Computed values

With r2SCAN, we obtain for Rb3MnGe2O7 (C2/c) a total magnetic moment per atom of 0.31 μB/atom.
With PBE, we obtain for monoclinic HfO4Zr (C2/m) ((010) in-plane biaxial strain of +1%) a longest Hf–neighbour distance in the first coordination sphere of 2.228 Å and a (010) out-of-plane strain of -0.894 %.
With PBEsol, we obtain for a 2D sheet of S3Sb2 a calculated E_g^dir of 1.272 eV.
Calculations on rock-salt CSi (Fm-3m) ((001) in-plane biaxial strain of +3%) with PBEsol yield a DOS within ~0.2 eV of E_F of 0.152 states/eV per atom, an average electron speed at the Fermi level of 5.364 10⁵ m/s, a strain-induced change in total energy of 18.70 meV/atom and a ⟨σ_∥⟩ (tension positive) of 11.08 GPa.
Calculations on tetragonal CrO6Te (P4/mbm) with r2SCAN yield an average volume per atom of 12.1 Å3/atom.
Calculations on rhombohedral BaFNSr (R3m) with SevenNet-0 (machine-learned potential) yield an average volume per atom of 21.6 Å3/atom.
Calculations on rhombohedral BaO3Ti with PBE yield a ρ of 5.786 g cm⁻³, an average nearest-neighbor distance ⟨d_NN⟩ of 2.052 Å, a cell length a of 5.726 Å, a lattice parameter c of 7.070 Å and a shortest interatomic distance involving Ti of 1.869 Å. As measured, it has a = 5.656, c = 6.951 Å (rhombohedral, hexagonal axes). As measured, BaO3Ti (phase not stated) has a density of 6.017 g/cm³ (annealed commercial powder, X-ray diffraction).
Calculations on monoclinic CoNiRu (Cm) ((100) in-plane biaxial strain of -1.2%) with PBEsol yield a longest Ni–neighbour distance in the first coordination sphere of 2.548 Å and a (100) out-of-plane strain of 1.315 %.
With MACE-MPA-0+D3(BJ) (machine-learned potential), we obtain for cubic O3PbTi (under an applied pressure of 10 GPa) an average volume per atom of 11.7 Å3/atom. Measurements on O3PbTi (P4mm) at ambient pressure find a volume of 12.62 Å³/atom (298 K, diffraction).
With PET-OMat-S (machine-learned potential), we obtain for CuAu-type CuInSe2 (+1% uniaxial strain parallel to [001]) (remark: without LO-TO splitting) a maximum zone-center phonon frequency (no LO-TO splitting) of 198 1/cm. As measured, unstrained CuInSe2 (I-42d) has a highest zone-centre phonon of 212 cm⁻¹ (unpolarised far-infrared reflectivity).
With PET-OMAD-S (machine-learned potential), we obtain for tetragonal NbO6Sr2Ti (P4/mmm) ((100) in-plane biaxial strain of +1.5%) a strain-induced change in total energy of 6.534 meV/atom and a ⟨σ_∥⟩ (tension positive) of 5.436 GPa.
With MACE-MPA-0 (machine-learned potential), we obtain for triclinic CuF12FePt2 (P-1) (-0.75% uniaxial strain parallel to [100]) an average volume per atom of 13.7 Å3/atom.